Relaxed structures from a DFT study of Ag on Ga's site in GaP (F-43m)

They can include metastable forms and reference structures, such as a clean host or a free molecule. Learned potentials proposed many of the starting structures, and made any amorphous part.

A periodic cell (AgGa26P27, charge -2), relaxed in HSE06:
54
Lattice="-8.178 0 8.178 0 8.178 8.178 -8.178 8.178 0" pbc="T T T"
P -4.087 4.091 4.088
P -6.818 6.815 4.075
P -9.546 9.544 4.072
Ga -8.181 8.182 5.437
Ga -5.458 5.465 5.457
Ga -10.896 10.904 5.46
P -6.809 4.074 6.812
P -9.54 6.809 6.814
P -4.074 6.813 6.819
P -12.283 9.543 6.811
P -6.811 9.543 6.813
P -9.539 12.286 6.817
Ag -8.18 0.038 8.175
Ga -8.179 5.432 8.18
Ga -10.917 8.18 8.175
Ga -5.436 8.181 8.181
Ga -13.643 10.891 8.225
Ga -8.178 10.918 8.178
Ga -10.885 13.649 8.227
P -9.546 4.071 9.548
P -12.282 6.816 9.538
P -6.812 6.81 9.542
P -9.544 9.542 9.546
P -4.071 9.544 9.548
P -12.265 12.265 9.531
P -6.816 12.286 9.539
P -14.962 9.57 9.573
P -9.561 14.974 9.563
Ga -10.897 5.467 10.897
Ga -13.649 8.222 10.886
Ga -8.175 8.179 10.919
Ga -16.308 10.89 10.891
Ga -10.917 10.911 10.922
Ga -5.461 10.904 10.895
Ga -13.623 13.614 10.912
Ga -8.225 13.651 10.884
Ga -10.891 16.307 10.892
P -9.537 6.814 12.284
P -12.265 9.518 12.268
P -6.809 9.543 12.284
P -15.003 12.265 12.269
P -9.525 12.265 12.268
P -12.266 14.993 12.268
Ga -10.886 8.222 13.649
Ga -13.613 10.91 13.615
Ga -8.223 10.889 13.645
Ga -16.308 13.65 13.649
Ga -10.91 13.611 13.623
Ga -13.643 16.308 13.643
P -9.571 9.57 14.961
P -12.267 12.264 15.007
P -14.972 14.974 14.972
Ga -10.89 10.89 16.308
Ga -13.649 13.651 16.308

A periodic cell (AgGa26P27, charge -1, net moment 1 μB), relaxed in HSE06:
54
Lattice="-8.178 0 8.178 0 8.178 8.178 -8.178 8.178 0" pbc="T T T"
Ga -10.877 8.178 2.701
P -4.088 4.09 4.089
P -6.81 6.817 4.078
P -9.533 9.546 4.078
Ga -8.176 8.179 5.442
Ga -5.484 0.002 5.483
Ga -2.733 2.718 5.45
Ga -10.904 5.453 5.452
Ga -5.456 5.461 5.457
P -6.815 4.086 6.818
P -9.54 6.821 6.818
P -4.076 6.818 6.811
P -12.283 9.545 6.83
P -6.812 9.541 6.814
P -9.548 12.259 6.811
Ag -8.185 0.033 8.184
Ga -8.18 5.45 8.18
Ga -10.915 8.178 8.184
Ga -5.442 8.179 8.176
Ga -13.647 10.913 8.222
Ga -8.178 10.909 8.178
Ga -10.903 13.629 8.187
Ga -5.454 13.625 8.17
P -9.542 4.085 9.545
P -12.284 6.818 9.547
P -6.815 6.82 9.542
P -9.543 9.543 9.545
P -4.074 9.545 9.534
P -12.267 12.273 9.542
P -14.961 9.577 9.582
P -6.81 12.26 9.55
P -9.551 14.923 9.557
Ga -10.902 5.464 10.9
Ga -5.451 5.455 10.906
Ga -13.644 8.227 10.895
Ga -8.183 8.178 10.914
Ga -16.318 10.914 10.894
Ga -10.914 10.91 10.917
Ga -5.449 10.895 10.908
Ga -8.188 13.627 10.907
P -9.545 6.817 12.282
P -12.266 9.533 12.27
P -6.826 9.545 12.281
P -14.992 12.273 12.269
P -9.538 12.271 12.271
P -12.268 15.005 12.271
Ga -10.891 8.226 13.642
Ga -13.619 10.909 13.622
Ga -8.218 10.912 13.646
Ga -16.349 13.625 13.63
P -9.574 9.576 14.956
P -12.265 12.271 14.996
P -14.985 14.923 14.983
Ga -10.887 10.91 16.318

A periodic cell (AgGa26P27, charge +2), relaxed in DD-RSH-CAM:
54
Lattice="-8.178 0 8.178 0 8.178 8.178 -8.178 8.178 0" pbc="T T T"
Ga -5.46 2.754 2.719
Ga -2.713 5.417 2.719
Ga -8.153 5.484 2.738
Ga -8.189 10.888 2.733
Ga -2.761 0.083 2.757
Ga -5.384 8.131 2.794
P -4.089 4.078 4.089
P -6.808 6.802 4.125
P -9.532 9.54 4.121
Ga -5.422 0.083 5.417
Ga -2.78 8.148 5.398
Ga -2.718 2.755 5.457
Ga -5.46 5.417 5.463
Ga -10.89 5.462 5.465
Ga -8.172 8.177 5.473
Ga -5.464 10.909 5.468
P -6.833 4.05 6.824
P -9.53 6.804 6.825
P -4.124 6.808 6.808
P -12.233 9.539 6.823
P -6.824 9.549 6.823
P -9.533 12.283 6.822
Ga -2.733 5.49 8.14
Ag -8.169 0.091 8.186
Ga -5.45 2.707 8.157
Ga -8.178 5.44 8.178
Ga -13.621 5.485 8.209
Ga -10.882 8.176 8.184
Ga -5.473 8.18 8.173
Ga -8.177 10.925 8.18
Ga -2.729 10.884 8.179
P -9.528 4.049 9.526
P -12.229 6.802 9.549
P -6.828 6.808 9.528
P -9.532 9.549 9.532
P -4.118 9.543 9.53
P -12.267 12.262 9.549
P -6.821 12.284 9.537
P -9.604 14.985 9.612
P -14.873 9.493 9.666
Ga -5.469 5.466 10.885
Ga -8.183 8.18 10.884
Ga -10.888 10.91 10.891
P -9.548 6.809 12.234
P -6.827 9.545 12.239
P -12.264 9.57 12.268
P -14.983 12.266 12.271
P -9.546 12.268 12.262
P -12.268 14.966 12.267
Ga -8.21 5.488 13.62
Ga -8.186 10.886 13.625
P -9.641 9.489 14.89
P -14.922 14.984 14.929
P -12.268 12.266 14.988

A periodic cell (AgGa26P27, net moment 2 μB), relaxed in DD-RSH-CAM:
54
Lattice="-8.178 0 8.178 0 8.178 8.178 -8.178 8.178 0" pbc="T T T"
Ga -2.734 0.038 2.732
Ga -5.452 2.731 2.724
Ga -8.165 5.458 2.739
Ga -5.423 8.178 2.756
P -4.09 4.091 4.089
P -6.804 6.812 4.101
P -9.533 9.546 4.099
Ga -5.447 0.039 5.442
Ga -2.726 2.736 5.452
Ga -10.899 5.45 5.457
Ga -5.461 5.437 5.465
Ga -8.173 8.175 5.456
P -6.826 4.063 6.818
P -9.537 6.812 6.82
P -4.096 6.817 6.804
P -12.257 9.546 6.822
P -6.816 9.545 6.818
P -9.54 12.274 6.815
Ag -8.177 0.057 8.18
Ga -8.178 5.438 8.177
Ga -13.621 5.46 8.192
Ga -2.73 5.468 8.161
Ga -10.9 8.175 8.184
Ga -5.454 8.176 8.175
Ga -13.636 10.893 8.187
Ga -8.176 10.914 8.179
P -9.536 4.063 9.531
P -6.82 6.812 9.536
P -9.537 9.546 9.539
P -4.093 9.55 9.529
P -12.263 12.27 9.539
P -6.813 12.274 9.544
P -12.256 6.811 9.552
P -14.913 9.543 9.625
P -9.586 14.946 9.603
Ga -10.891 5.437 10.894
Ga -5.458 5.453 10.898
Ga -8.181 8.176 10.902
Ga -16.344 10.895 10.901
Ga -10.902 10.908 10.905
P -9.551 6.816 12.259
P -12.267 9.553 12.268
P -6.826 9.551 12.261
P -14.994 12.271 12.271
P -9.541 12.273 12.262
P -12.267 14.989 12.267
Ga -8.193 5.466 13.623
Ga -10.922 8.192 13.61
Ga -13.63 10.909 13.632
Ga -8.21 10.893 13.632
P -9.608 9.544 14.921
P -14.934 14.947 14.945
P -12.271 12.272 14.995
Ga -10.898 10.891 16.326

A periodic cell (AgGa26P27, charge -2), relaxed in DD-RSH-CAM:
54
Lattice="-8.178 0 8.178 0 8.178 8.178 -8.178 8.178 0" pbc="T T T"
P -4.088 4.092 4.088
P -6.818 6.814 4.074
P -9.547 9.545 4.073
Ga -8.181 8.181 5.436
Ga -5.458 5.465 5.457
Ga -10.896 10.905 5.46
P -6.809 4.074 6.811
P -9.54 6.809 6.814
P -4.073 6.812 6.819
P -12.283 9.544 6.81
P -6.811 9.543 6.813
P -9.54 12.287 6.816
Ag -8.18 0.041 8.175
Ga -8.179 5.431 8.18
Ga -10.918 8.18 8.175
Ga -5.435 8.181 8.181
Ga -13.643 10.891 8.224
Ga -8.178 10.919 8.178
Ga -10.885 13.649 8.227
P -9.547 4.071 9.548
P -12.282 6.815 9.538
P -6.812 6.81 9.542
P -9.543 9.543 9.546
P -4.071 9.545 9.549
P -12.265 12.265 9.53
P -6.816 12.287 9.54
P -14.959 9.572 9.575
P -9.562 14.973 9.564
Ga -10.897 5.467 10.897
Ga -13.648 8.221 10.886
Ga -8.175 8.179 10.92
Ga -16.309 10.89 10.891
Ga -10.917 10.911 10.922
Ga -5.461 10.905 10.895
Ga -13.623 13.613 10.912
Ga -8.225 13.65 10.885
Ga -10.891 16.308 10.892
P -9.538 6.814 12.284
P -12.265 9.517 12.268
P -6.808 9.543 12.283
P -15.004 12.265 12.269
P -9.524 12.264 12.268
P -12.266 14.994 12.268
Ga -10.886 8.22 13.649
Ga -13.613 10.91 13.615
Ga -8.222 10.889 13.645
Ga -16.308 13.649 13.648
Ga -10.91 13.61 13.623
Ga -13.643 16.308 13.643
P -9.573 9.572 14.959
P -12.267 12.264 15.008
P -14.971 14.973 14.97
Ga -10.889 10.889 16.31
Ga -13.649 13.65 16.308

A periodic cell (AgGa26P27, charge -1, net moment 1 μB), relaxed in DD-RSH-CAM:
54
Lattice="-8.178 0 8.178 0 8.178 8.178 -8.178 8.178 0" pbc="T T T"
Ga -10.877 8.178 2.701
P -4.088 4.09 4.089
P -6.81 6.817 4.078
P -9.533 9.546 4.078
Ga -8.176 8.179 5.442
Ga -5.484 0.002 5.483
Ga -2.733 2.718 5.45
Ga -10.904 5.453 5.452
Ga -5.456 5.461 5.457
P -6.815 4.086 6.818
P -9.54 6.821 6.818
P -4.076 6.818 6.811
P -12.283 9.545 6.83
P -6.812 9.541 6.814
P -9.548 12.259 6.811
Ag -8.185 0.033 8.184
Ga -8.18 5.45 8.18
Ga -10.915 8.178 8.184
Ga -5.442 8.179 8.176
Ga -13.647 10.913 8.222
Ga -8.178 10.909 8.178
Ga -10.903 13.629 8.187
Ga -5.454 13.625 8.17
P -9.542 4.085 9.545
P -12.284 6.818 9.547
P -6.815 6.82 9.542
P -9.543 9.543 9.545
P -4.074 9.545 9.534
P -12.267 12.273 9.542
P -14.961 9.577 9.582
P -6.81 12.26 9.55
P -9.551 14.923 9.557
Ga -10.902 5.464 10.9
Ga -5.451 5.455 10.906
Ga -13.644 8.227 10.895
Ga -8.183 8.178 10.914
Ga -16.318 10.914 10.894
Ga -10.914 10.91 10.917
Ga -5.449 10.895 10.908
Ga -8.188 13.627 10.907
P -9.545 6.817 12.282
P -12.266 9.533 12.27
P -6.826 9.545 12.281
P -14.992 12.273 12.269
P -9.538 12.271 12.271
P -12.268 15.005 12.271
Ga -10.891 8.226 13.642
Ga -13.619 10.909 13.622
Ga -8.218 10.912 13.646
Ga -16.349 13.625 13.63
P -9.574 9.576 14.956
P -12.265 12.271 14.996
P -14.985 14.923 14.983
Ga -10.887 10.91 16.318

A periodic cell (AgGa26P27, charge +1, net moment 3 μB), relaxed in HSE06:
54
Lattice="-8.178 0 8.178 0 8.178 8.178 -8.178 8.178 0" pbc="T T T"
Ga -2.737 2.738 0.042
Ga -5.431 5.438 0.026
Ag -8.169 8.165 0.009
Ga -2.74 0.028 2.743
Ga -5.451 2.74 2.728
Ga -0.033 2.738 2.737
Ga -8.156 5.437 2.749
Ga -2.73 5.458 2.727
Ga -5.432 8.173 2.747
P -4.093 4.102 4.087
P -6.811 6.818 4.088
P -9.544 9.542 4.102
Ga -5.435 0.028 5.439
Ga -8.138 2.738 5.441
Ga -2.732 2.744 5.447
Ga -0.021 5.441 5.433
Ga -5.453 5.459 5.45
Ga -2.74 8.171 5.438
Ga -10.891 5.452 5.464
Ga -8.171 8.178 5.454
Ga -5.454 10.896 5.455
P -6.816 4.099 6.82
P -9.538 6.822 6.819
P -4.091 6.82 6.815
P -12.254 9.542 6.812
P -6.817 9.541 6.82
P -9.539 12.266 6.816
Ga -5.442 2.738 8.144
Ga -2.744 5.442 8.154
Ga -8.175 5.464 8.182
Ga -10.902 8.178 8.185
Ga -5.456 8.177 8.179
Ga -8.176 10.907 8.181
P -9.536 4.099 9.542
P -12.268 6.819 9.547
P -6.811 6.817 9.545
P -9.537 9.54 9.54
P -4.098 9.537 9.548
P -12.271 12.256 9.55
P -6.816 12.269 9.543
P -14.935 9.597 9.6
P -9.604 14.923 9.61
Ga -5.459 5.451 10.898
Ga -8.178 8.177 10.9
Ga -10.9 10.897 10.903
P -9.542 6.819 12.265
P -6.809 9.537 12.259
P -12.264 9.552 12.27
P -14.985 12.255 12.263
P -9.55 12.255 12.276
P -12.263 14.974 12.271
P -9.587 9.596 14.947
P -14.925 14.923 14.93
P -12.259 12.257 14.984

A periodic cell (AgGa26P27, charge +1, net moment 1 μB), relaxed in HSE06 with forces of up to 0.10 eV/Å left:
54
Lattice="-8.178 0 8.178 0 8.178 8.178 -8.178 8.178 0" pbc="T T T"
Ga -5.43 5.447 0.024
Ga -2.718 0.055 2.721
Ga -5.444 2.732 2.731
Ga -8.157 5.443 2.756
P -4.089 4.092 4.09
P -6.801 6.809 4.097
P -9.531 9.539 4.105
Ga -2.732 2.738 5.448
Ga -0.024 5.459 5.438
Ga -5.461 0.056 5.457
Ga -5.455 5.447 5.465
Ga -10.895 5.468 5.463
Ga -8.166 8.176 5.455
Ga -5.451 10.908 5.457
P -6.831 4.075 6.821
P -9.537 6.824 6.82
P -4.09 6.819 6.806
P -12.255 9.537 6.826
P -6.817 9.543 6.818
P -9.54 12.258 6.816
Ag -8.184 0.02 8.176
Ga -5.462 2.725 8.172
Ga -8.177 5.463 8.179
Ga -2.734 5.461 8.153
Ga -10.902 8.176 8.191
Ga -5.454 8.179 8.171
Ga -8.174 10.91 8.182
P -9.532 4.075 9.528
P -6.817 6.822 9.54
P -9.539 9.543 9.54
P -4.093 9.539 9.528
P -12.275 12.262 9.55
P -6.809 12.261 9.549
P -12.263 6.811 9.555
P -14.929 9.535 9.612
P -9.567 14.912 9.601
Ga -8.179 2.728 10.9
Ga -10.894 5.446 10.899
Ga -5.462 5.467 10.895
Ga -13.605 8.193 10.932
Ga -8.185 8.179 10.902
Ga -10.9 10.908 10.905
P -9.551 6.817 12.263
P -6.827 9.543 12.259
P -12.264 9.555 12.27
P -14.984 12.264 12.264
P -9.552 12.264 12.276
P -12.267 14.989 12.268
Ga -10.912 8.21 13.62
Ga -8.204 10.905 13.636
P -9.588 9.543 14.936
P -12.256 12.263 14.984
P -14.94 14.914 14.961
Ga -10.892 10.901 16.336

A periodic cell (AgGa26P27, charge +1, net moment 3 μB), relaxed in DD-RSH-CAM:
54
Lattice="-8.178 0 8.178 0 8.178 8.178 -8.178 8.178 0" pbc="T T T"
Ga -2.736 2.737 0.045
Ga -5.431 5.437 0.026
Ag -8.168 8.168 0.01
Ga -2.74 0.029 2.743
Ga -5.452 2.739 2.727
Ga -0.035 2.738 2.737
Ga -8.157 5.436 2.75
Ga -2.731 5.458 2.727
Ga -5.433 8.173 2.747
P -4.093 4.101 4.087
P -6.811 6.819 4.088
P -9.544 9.541 4.103
Ga -5.435 0.028 5.438
Ga -8.135 2.736 5.442
Ga -2.732 2.743 5.447
Ga -0.022 5.44 5.432
Ga -5.452 5.459 5.449
Ga -2.739 8.169 5.438
Ga -10.891 5.451 5.465
Ga -8.171 8.177 5.455
Ga -5.453 10.896 5.456
P -6.815 4.101 6.82
P -9.538 6.822 6.819
P -4.092 6.82 6.814
P -12.253 9.542 6.812
P -6.817 9.542 6.82
P -9.539 12.266 6.816
Ga -5.442 2.738 8.143
Ga -2.745 5.441 8.153
Ga -8.175 5.463 8.182
Ga -10.902 8.177 8.185
Ga -5.457 8.177 8.178
Ga -8.176 10.908 8.181
P -9.537 4.101 9.542
P -12.268 6.82 9.547
P -6.812 6.818 9.543
P -9.537 9.542 9.54
P -4.1 9.537 9.547
P -6.816 12.269 9.543
P -14.931 9.602 9.604
P -12.271 12.256 9.551
P -9.606 14.922 9.613
Ga -5.46 5.452 10.897
Ga -8.179 8.177 10.899
Ga -10.9 10.896 10.905
P -9.542 6.819 12.264
P -6.809 9.537 12.257
P -12.264 9.551 12.27
P -14.984 12.254 12.262
P -9.549 12.254 12.278
P -12.263 14.973 12.271
P -9.59 9.598 14.944
P -14.923 14.921 14.927
P -12.258 12.256 14.985

A periodic cell (AgGa26P27, charge +1, net moment 1 μB), relaxed in DD-RSH-CAM:
54
Lattice="-8.178 0 8.178 0 8.178 8.178 -8.178 8.178 0" pbc="T T T"
Ga -5.428 5.445 0.026
Ag -8.178 8.178 0.003
Ga -2.72 0.056 2.722
Ga -5.445 2.732 2.731
Ga -8.155 5.442 2.757
P -4.09 4.092 4.089
P -6.801 6.812 4.097
P -9.531 9.541 4.104
Ga -2.732 2.738 5.448
Ga -0.026 5.457 5.435
Ga -5.46 0.057 5.456
Ga -5.454 5.449 5.462
Ga -10.895 5.468 5.463
Ga -8.168 8.176 5.455
Ga -5.451 10.909 5.457
P -6.83 4.078 6.819
P -9.537 6.824 6.82
P -4.091 6.821 6.805
P -12.255 9.539 6.826
P -6.816 9.544 6.818
P -9.54 12.259 6.815
Ga -5.464 2.726 8.172
Ga -8.177 5.462 8.179
Ga -2.738 5.459 8.151
Ga -10.902 8.177 8.19
Ga -5.454 8.179 8.172
Ga -8.175 10.91 8.182
P -9.534 4.078 9.529
P -6.817 6.822 9.539
P -9.539 9.543 9.54
P -4.093 9.542 9.528
P -12.276 12.262 9.549
P -6.81 12.261 9.547
P -12.263 6.813 9.555
P -14.931 9.541 9.61
P -9.579 14.904 9.609
Ga -8.179 2.729 10.898
Ga -10.897 5.448 10.9
Ga -5.461 5.468 10.895
Ga -13.607 8.195 10.93
Ga -8.184 8.18 10.903
Ga -10.9 10.909 10.905
P -9.552 6.819 12.262
P -6.828 9.546 12.26
P -12.264 9.556 12.271
P -14.984 12.263 12.262
P -9.552 12.264 12.277
P -12.267 14.99 12.268
Ga -10.909 8.212 13.623
Ga -8.204 10.904 13.639
P -9.581 9.541 14.944
P -14.932 14.905 14.949
P -12.254 12.262 14.985
Ga -10.889 10.9 16.336
